According to r²SCAN, SnAuBa in P6_3/mmc ((11-20) biaxial strain, ε = +1.5%) (remark: without LO-TO splitting) has a highest Γ-point phonon frequency of 150 cm^-1. According to HSE, MnMgC2O6 in R-3 ((10-10) biaxial strain, ε = -1.5%) (remark: without LO-TO splitting) has a highest Γ-point phonon frequency of 1496 cm^-1. According to BEEF-vdW, CoFeNbSi in F-43m (remark: without LO-TO splitting) has a highest Γ-point phonon frequency of 287 cm^-1. According to PET-MAD-S 1.6 (machine-learned potential), AlAg2KF6 in Fm-3m (remark: without LO-TO splitting) has a highest Γ-point phonon frequency of 625 cm^-1. According to HSE06+D3, F (elemental fluorine) in R-3m (4 GPa) (remark: without LO-TO splitting) has a highest Γ-point phonon frequency of 1111 cm^-1. According to HSE, SrBaAg2Sb2 in P-4m2 (remark: without LO-TO splitting) has a highest Γ-point phonon frequency of 151 cm^-1. According to MACE-MPA-0+D3(BJ) (machine-learned potential), cinnabar-type mercury(II) selenide (remark: without LO-TO splitting) has a highest Γ-point phonon frequency of 204 cm^-1. Experimentally, HgSe (F-43m) has a highest zone-centre phonon of 133 cm⁻¹ (90 K, Raman scattering). According to r²SCAN, LiIrO2 in R-3m (remark: without LO-TO splitting) has a highest Γ-point phonon frequency of 510 cm^-1. At the EAM (force field) level, PdPt5Fe2 in I4/mmm (remark: not the ground state; without LO-TO splitting) shows a highest Γ-point phonon frequency of 225 cm^-1. At the MACE-MPA-0 (machine-learned potential) level, BaYB2O6 in R-3 (remark: without LO-TO splitting) shows a highest Γ-point phonon frequency of 1115 cm^-1. According to r²SCAN, Mg2CaBN3 in P63/mmc (-1% biaxial strain in the (0001) plane) (remark: without LO-TO splitting) has a highest Γ-point phonon frequency of 1796 cm^-1. According to HSE, Zn3CdSe2Te2 in R3m ([11-20] axis strained uniaxially by +0.75%) (remark: without LO-TO splitting) has a highest Γ-point phonon frequency of 222 cm^-1. At the GGA-PBEsol level, Ag3Ti2 in C2/m (remark: without LO-TO splitting) shows a highest Γ-point phonon frequency of 224 cm^-1. At the r²SCAN level, CuAt in F-43m (remark: without LO-TO splitting) shows a highest Γ-point phonon frequency of 117 cm^-1. At the HSE level, SbTe5 in P2/m (+1% biaxial strain in the (001) plane) (remark: without LO-TO splitting) shows a highest Γ-point phonon frequency of 155 cm^-1. At the HISS level, Hf3C2N in I4/mmm (remark: without LO-TO splitting) shows a highest Γ-point phonon frequency of 666 cm^-1. At the GGA-PBEsol level, CuIr2La2 in Immm (remark: without LO-TO splitting) shows a highest Γ-point phonon frequency of 219 cm^-1. According to WC, Rb4SSe in P4/mmm (remark: without LO-TO splitting) has a highest Γ-point phonon frequency of 157 cm^-1. According to GGA-PBEsol, Cs4PI in R-3m (remark: without LO-TO splitting) has a highest Γ-point phonon frequency of 178 cm^-1. According to optB88-vdW, Al2Pd in Fm-3m ((001) biaxial strain, ε = +1.2%) (remark: without LO-TO splitting) has a highest Γ-point phonon frequency of 276 cm^-1. According to AM05, SnGe in P3m1 ((11-20) biaxial strain, ε = +1.5%) (remark: without LO-TO splitting) has a highest Γ-point phonon frequency of 244 cm^-1. At the GGA-PBEsol level, CuV2ZrN in P4/mmm (remark: without LO-TO splitting) shows a highest Γ-point phonon frequency of 750 cm^-1. At the HSE level, MoWTaN3 in R3 (remark: without LO-TO splitting) shows a highest Γ-point phonon frequency of 571 cm^-1. At the r²SCAN+D3(BJ)-ATM level, Ti2LaKO6 in C2/m ([010] axis strained uniaxially by +2%) (remark: without LO-TO splitting) shows a highest Γ-point phonon frequency of 843 cm^-1. According to GGA-PBEsol, MgTiO3 in Cmcm (remark: without LO-TO splitting) has a highest Γ-point phonon frequency of 702 cm^-1. In experiments on MgTiO3 (R-3), the highest zone-centre phonon is 714 cm⁻¹ (powder, 293 K, Raman spectroscopy). At the HSE level, AlZn2Ba in R-3m (remark: without LO-TO splitting) shows a highest Γ-point phonon frequency of 262 cm^-1. At the r²SCAN level, ThCaLi2Te4 in P2/m (remark: without LO-TO splitting) shows a highest Γ-point phonon frequency of 228 cm^-1. According to r²SCAN, Sn4SSe3 in R-3m (-3.6% [1-100] uniaxial strain, lateral dimensions fixed) (remark: without LO-TO splitting) has a highest Γ-point phonon frequency of 212 cm^-1. At the GGA-PBEsol level, D03 triiron silicide ([001] axis strained uniaxially by -0.8%) (remark: without LO-TO splitting) shows a highest Γ-point phonon frequency of 351 cm^-1. According to MACE-MPA-0 (machine-learned potential), RhNbBaAs2 in I-4m2 (remark: without LO-TO splitting) has a highest Γ-point phonon frequency of 207 cm^-1. At the MACE-MPA-0 (machine-learned potential) level, GaHf2B6 in P6/mmm (remark: without LO-TO splitting) shows a highest Γ-point phonon frequency of 780 cm^-1. At the GGA-PBEsol level, Au4CaSb2 in R-3m (remark: without LO-TO splitting) shows a highest Γ-point phonon frequency of 164 cm^-1.